Simulation summary

r²SCAN+U run on triclinic Mn2TiVO6 (P1) finished: density ρ = 4.70 g/cc, signed distance to the hull of all other phases (positive above) = 13 meV/atom
r²SCAN run on orthorhombic Li2NiGeO4 (Imma) finished: formation energy from the elements = -1.86 eV per atom
TASK run on orthorhombic Y3GaO6 (Cmc2_1) finished: theoretical direct–fundamental bandgap difference (TASK) = 0.12 eV
r²SCAN+rVV10 run on 1T-RhTe2 finished: dissimilarity of the filled rhodium d states to those of copper = 0.54 eV
r²SCAN+rVV10 run on triclinic Cd3GaSb3 (P-1) finished: mean atomic volume = 29.9 Å³ per atom
r²SCAN run on monoclinic Pb2WO5 (C2/m) finished: density ρ = 7.98 g/cc, signed distance to the hull of all other phases (positive above) = 4 meV/atom, crystal binding energy relative to isolated atoms = 5.35 eV per atom
r²SCAN run on CrCoBe4 (F-43m) finished: formation energy from the elements = -0.20 eV per atom
r²SCAN run on tetragonal Li4OsO5 (I4/m) finished: shear modulus G = 71.5 GPa, tensile modulus = 170 GPa
r²SCAN run on cubic Ac2PtPb (Fm-3m) finished: net spin moment = 0.00 μB per atom
r²SCAN run on orthorhombic BaBiF6 (Cmme) finished: density ρ = 5.93 g/cc, crystal binding energy relative to isolated atoms = 4.17 eV per atom, total density of states (TDOS) at EF = 0.304 per eV per atom
GGA-PBE run on monoclinic Li2Mn3V2Cl12 (C2/m) finished: formation energy from the elements = -1.26 eV per atom
GGA-PBE run on orthorhombic Ta2Ni2BP (Pmc2_1) finished: mean atomic volume = 12.1 Å³ per atom
the RPA on formation and cohesion (on PBEsol's orbitals) run on Li4CrN3 (C2/m) finished: random-phase-approximation (RPA) formation energy = -0.64 eV per atom, cohesive energy E_coh from ACFDT-RPA = 3.64 eV per atom
r²SCAN+D4 run on trigonal ordered NbSe1.5S0.5 (P3m1) finished: formation energy from the elements = -1.07 eV per atom
r²SCAN run on TiMn6Ir6 (Cmmm) finished: net spin moment = 0.00 μB per atom
r²SCAN run on K4SeS2 (R-3m) finished: density ρ = 2.24 g/cc, signed distance to the hull of all other phases (positive above) = 58 meV/atom, crystal binding energy relative to isolated atoms = 2.83 eV per atom
r²SCAN+rVV10 run on rhombohedral FeTiO2 (R-3m) finished: net spin moment = 1.15 μB per atom
HSE run on monoclinic FeRe2O8 (C2/m) finished: largest atom-resolved magnetic moment = 3.49 μ_B, spontaneous magnetization = 0.00 T
r²SCAN run on GdMgSn (I4/mmm) finished: mean atomic volume = 26.1 Å³ per atom
r²SCAN run on Cu2ZnGeSe4 (Pc) finished: net spin moment = 0.00 μB per atom
r²SCAN run on hexagonal GdSc2B6 (P6/mmm) finished: largest atom-resolved magnetic moment = 7.00 μ_B, spontaneous magnetization = 0.88 T, abs(P(EF)) = 12 %, E(lowest non-FM order) − E(FM) = 5 meV per magnetic atom
r²SCAN+D4 run on NbTeICl2 (P-1) finished: density ρ = 4.48 g/cc
r²SCAN run on KNaLaNbO5 (P4/nmm) finished: mean atomic volume = 15.4 Å³ per atom; vs experiment: volume = 15.55 Å³/atom (diffraction)
r²SCAN+rVV10 run on tetragonal Bi3O3SCl (P4/nmm) finished: formation energy from the elements = -1.26 eV per atom